Simulation summary

InAlPAs (R3m), (11-20) slab, thickness t = 12.2 Å
functional: HSE06@PBE
theoretical smallest direct gap: 1.948 eV

beta1-NiZn, (110) slab, thickness t = 5.8 Å
functional: vdW-DF2
work function: 4.40 eV

Sc2GaBAl4N8 (I-4m2)
functional: LDA
mean electron effective mass: 0.82 m_e

LiSi2N3 (Cmc21), (110) slab, thickness t = 9.2 Å
functional: revTPSS
ionization energy: 5.42 eV

SnSSe (P3m1), nanosheet, number of layers: 4
functional: PBE+D3(BJ)
mean electron effective mass: 0.36 m_e

cubic cadmium selenide (F-43m), (110) slab, thickness t = 10.7 Å
functional: PBE+D3(BJ)
electron affinity: 4.35 eV
observed: CdSe (P63mc): electron affinity = 4.95 eV (approximate value)

Ti2HfCN2 (P-3m1), molybdenum on the titanium site, on 1 of 8 sublattice sites
functional: PET-OMat-S (machine-learned potential)
substitution energy: 2.18 eV

HfSSe, neutral sulfur-on-selenium antisite in a sheet, supercell of 36 atoms at an in-plane biaxial strain of +2.4%
functional: HSE03
remark: doubtful
ionization energy: 6.50 eV

In3AlSb4 (Pmm2)
functional: PBE
formation energy: -0.13 eV/atom

ordered Si1.5Ge0.5C (C2)
functional: PET-OMat-S (machine-learned potential)
formation energy: 0.20 eV/atom

HfGe2SiO8 (P2), neutral oxygen vacancy (next to 1 Ge, 1 Hf and 1 Si), relative to the pure elements, supercell of 24 atoms
functional: PBE
formation energy: 5.13 eV

SnSi5C6 (P3m1)
functional: PET-OMat-S (machine-learned potential)
bulk modulus: 184 GPa

WC-type niobium nitride (P-6m2), (11-20) slab, thickness t = 4.4 Å
functional: PBE
remark: doubtful: it includes the strain energy of another functional's geometry
surface energy: 2.91 J/m2

CdI2-type magnesium chloride
functional: rev-vdW-DF2
volume: 22.1 Å³/atom
observed: volume = 22.68 Å³/atom (diffraction)

cadmium diarsenide (CdAs2) (I4122), indium on the cadmium site, on 1 of 8 sublattice sites
functional: MACE-MPA-0 (machine-learned potential)
substitution energy: 0.13 eV

TaNbO5 (Pmm2), neutral niobium vacancy, 28-site supercell
functional: PBE
remark: doubtful: the moment doesn't fit the electron count, so bands are partly filled on this k-mesh
net spin moment of the cell: 2.527 μB
largest spin moment on one atom: 0.860 μB

MgI2, neutral Mg-on-I antisite in a sheet, 36-atom cell, I-rich
functional: LDA
remark: doubtful: it includes the strain energy of another functional's geometry
formation energy: 8.83 eV

osbornite (titanium nitride)
functional: PBE
formation energy: -1.75 eV/atom
observed: formation enthalpy = -336.6 kJ/mol (face-centred cubic, 298 K)

TiPdSi2 (Pmc21), (010) slab, thickness t = 14.3 Å
functional: PBEsol
mean distance to the nearest neighbour: 2.427 Å
distance between the film's outermost nuclei: 13.58 Å
shortest distance between two atoms: 2.354 Å

WGeSi (Cmcm)
functional: PBE
lattice constant a: 4.656 Å
lattice constant b: 8.078 Å
lattice constant c: 4.645 Å

tantalum carbide (TaC) (P63mc)
functional: vdW-DF-cx
density of states within about 0.4 eV of the Fermi level: 0.366 states/eV per atom

MgZnBr4 (C2/m), sheet, 2 layers
functional: HSE06@PBE
electron affinity: 3.28 eV

NaScO2 (I41/amd), Lu substituting for Sc, 1 in 8
functional: r2SCAN
lattice constant a: 4.415 Å
lattice constant c: 9.434 Å
mean distance from the doped site to its 6 nearest neighbours: 2.243 Å
change in volume per atom: 1.667 %

MgCdHgZnTe4 (I-4)
functional: LDA
volume: 31.4 Å³/atom

YAl2N3 (P-3m1), neutral yttrium vacancy, 24-site supercell
functional: mBJ
net spin moment of the cell: 3 μB
largest spin moment on one atom: 0.338 μB

PtCuAl4 (I422), (100) slab, thickness t = 12.3 Å
functional: r2SCAN
remark: doubtful: it includes the strain energy of another functional's geometry
surface energy: 1.42 J/m2

Si6C5Ge (P1), neutral silicon vacancy (site 4 of 6), relative to the pure elements, supercell of 36 atoms
functional: PET-OMat-S (machine-learned potential)
formation energy: 4.26 eV

MnP-type CrP (Pnma), (010) surface, 4.5 Å film
functional: PBE
remark: doubtful: it includes the strain energy of another functional's geometry
surface energy: 2.06 J/m2

ScSbSeTe2 (Cm), tin on the scandium site (9-fold site), on 1 of 6 sublattice sites
functional: PBE+D3(BJ)
remark: doubtful
net spin moment of the cell: 0.463 μB
largest spin moment on one atom: 0.075 μB

Rb3NbO8 (I-42m)
functional: HSE06@PBE
theoretical widest gap near the Fermi level: 5.098 eV
theoretical gap between filled and empty levels: 5.098 eV

VNbO4 (I-4m2), (100) slab, thickness t = 3.9 Å
functional: PBEsol
density of states within about 0.2 eV of the Fermi level: 0.470 states/eV per atom
spin polarisation near the Fermi level: 79.40 %
largest spin moment on one atom: 1.374 μB

GeHf3Sn2N8 (Pm)
functional: PBE
mean electron effective mass: 0.34 m_e